iodargyrite (AgI) by r²SCAN+rVV10 => cell volume per atom 34.6 Å^3/atom; vs observed: volume = 34.03 Å³/atom (diffraction)
RbTl4Te3 (rubidium thallium telluride) (space group P4/mmm, tetragonal) by r²SCAN+rVV10 => theoretical density 7.07 g/cm³, cohesive energy 2.62 eV per atom, Fermi-level density of states 0.264 per eV per atom
V2ReAl2Si4 (vanadium rhenium aluminum silicide) (space group C222, orthorhombic) by r²SCAN => theoretical density 6.36 g/cm³, energy relative to the most stable decomposition products 47 meV per atom, cohesive energy 5.17 eV per atom, Fermi-level density of states 0.46 per eV per atom
Na2PtO3 (sodium platinum oxide) (space group C2/m, monoclinic) by r²SCAN => theoretical density 7.16 g/cm³, energy relative to the most stable decomposition products 6 meV per atom, cohesive energy 4.06 eV per atom
Cu2BeAl intermetallic (space group Fm-3m, cubic) by r²SCAN => ΔEf -0.15 eV per atom
BaLaAgCl6 (barium lanthanum silver chloride) (space group P-6, hexagonal) by r²SCAN => cell volume per atom 26.1 Å^3/atom
SrAlSi (strontium aluminum silicide) (space group P6_3/mmc, hexagonal) by a learned potential, on slabs that it relaxed and DFT didn't => average surface energy of the equilibrium crystal shape from slabs relaxed with a machine-learned potential rather than DFT 0.81 J/m^2, area fraction of the dominant facet family in the Wulff shape (MLIP-relaxed slabs, no DFT relaxation) 91 %, Wulff shape flatness (MLIP-relaxed slabs, no DFT relaxation) 1.09, equilibrium crystal shape (ECS) elongation from MLFF-relaxed slabs without DFT relaxation 1, equilibrium morphology sphericity (slabs optimised by ML potential, not by DFT) 0.91
Nb2IrPt2Sn3 intermetallic (space group Imm2, orthorhombic) by r²SCAN => net magnetic moment μ 0.00 μB/atom
HfIN (space group Pmmn, orthorhombic) by rev-vdW-DF2 => net magnetic moment μ 0.00 μB/atom
F5H3Sr (space group Pcca, orthorhombic) by HSE => computed band-gap energy 9.80 eV
Pb2WO5 (lead tungsten oxide) (space group C2/c, monoclinic) by r²SCAN => mh* along the heaviest direction 2.34 m_0, splitting between the top two valence bands at the VBM 0.23 eV, smallest vertical gap to the next band up among states near the conduction band edge 0.12 eV, minimum splitting between the top two valence bands near the VBM 0.00 eV
rock-salt NiO by derived from harmonic phonons (r²SCAN, with PBE+U's Born charges) => volumetric lattice heat capacity CV/V at 298 K from r2SCAN harmonic phonons 3.74 MJ/(m³·K)